DFT results

At the B3LYP level, Al4NPAs2 in R3m (at 6 GPa) shows a calculated smallest direct gap of 0.986 eV. According to DFT-LDA, trigonal Se in P3221 (at 1.5 GPa) has a calculated smallest direct gap of 0.211 eV. Experiment gives Se (P3221) at ambient pressure a smallest direct gap of 1.95 eV (at an unstated temperature). According to GW (G0W0 from PBE), 1T-HfSe2 in P-3m1 (-0.8% uniaxial strain along [11-20]) has a calculated smallest direct gap of 1.968 eV. As measured, unstrained HfSe2 (1T, P-3m1) has a smallest direct gap of 2.02 eV (reflectivity). At the HSE06@PBE level, ordered Cd0.5Zn0.5Se in P-4m2 (+3% biaxial strain in the (001) plane) shows a calculated smallest direct gap of 1.624 eV. In experiments on unstrained Cd0.5Zn0.5Se (alloy, F-43m), the band gap is 2.1 eV (experimental value quoted from Adachi's 2009 compilation). At the B3LYP level, Al3InP4 in P-43m shows a calculated smallest direct gap of 3.045 eV. At the GW (G0W0 from LDA) level, cubic CaTiO3 shows a calculated smallest direct gap of 3.888 eV. Experimentally, CaTiO3 (orthorhombic perovskite, Pnma) has a smallest direct gap of 3.5 eV (Gamma-Gamma, approximate). According to GW (G0W0 from PBE), ordered Sc0.5In0.5N in R-3m has a calculated smallest direct gap of 3.367 eV. According to RPBE+D3+SOC, a sheet of SnSSe (+2% biaxial strain in its plane) has a calculated smallest direct gap of 1.489 eV. At the mBJ level, ZnS in P3m1 shows a calculated smallest direct gap of 3.764 eV. When ZnS (β, zincblende, F-43m) is measured, the band gap is 3.84 eV. According to DFT-LDA, gamma-CuBr has a calculated smallest direct gap of 0.374 eV. Experimentally, it has a band gap of 2.91 eV (zinc blende, 300 K). According to HSE06@PBE, InAlO3 in P6_3/mmc (+2% biaxial strain in the (10-10) plane, other dimensions held) has a calculated smallest direct gap of 3.745 eV. At the RPBE+SOC level, HfZrSe4 in P-4m2 (at 3 GPa) shows a calculated smallest direct gap of 0.277 eV. At the DFT-LDA level, Ge2Sb2S5 in Cm (+1.6% uniaxial strain along [001], other dimensions held) (remark: doubtful: the cells may differ in a second way, such as a distortion that only some of them made, so their differences needn't come from the stated change) shows a calculated smallest direct gap of 0.346 eV. According to HSE06@PBE, NaGaF4 in R-3m has a calculated smallest direct gap of 7.214 eV. At the PBEsol+D3 level, ordered ZnSn0.5Ge0.5N2 in Pc shows a calculated smallest direct gap of 0.647 eV. At the DFT (PBE) level, LuGa2AlO6 in R3 (on the lattice of ScGa2AlO6) shows a calculated smallest direct gap of 3.944 eV. At the r2SCAN meta-GGA level, orthorhombic Ca2Sn shows a calculated smallest direct gap of 0.265 eV. Experimentally, it has a band gap of 0.9 eV (PbCl2 type). According to DFT (PBE), ordered In0.5Ga0.5N in P3m1 (-1% uniaxial strain along [0001]) has a calculated smallest direct gap of 0.194 eV. As measured, In0.5Ga0.5N (alloy, wurtzite, P63mc) has a band gap of 1.75 eV (film, 295 K, optical absorption). At the HSE06@PBE level, B1 ZnO shows a calculated smallest direct gap of 3.620 eV. As measured, ZnO (wurtzite, P63mc) has a band gap of 3.44 eV (low temperature). At the SCAN level, AgAlTe2 in I-42d shows a calculated smallest direct gap of 1.364 eV. Experimentally, it has a band gap of 2.35 eV. At the HSEsol level, CdZnO2 in P3m1 shows a calculated smallest direct gap of 1.365 eV. According to HSE03, AuCu2I3 in P3m1 has a calculated smallest direct gap of 1.573 eV. According to GW (G0W0 from PBE), ordered Al0.5In0.5N in P4/mmm has a calculated smallest direct gap of 3.032 eV. In experiments on Al0.5In0.5N (alloy, wurtzite, P63mc), the optical gap is 2.56 eV (film, sputtered on sapphire, degenerate n-type 10^20-10^21 cm-3, Burstein-Moss shifted). At the GW (G0W0 from PBE) level, TiRuTe in F-43m (on the lattice of TiFeTe) shows a calculated smallest direct gap of 2.058 eV.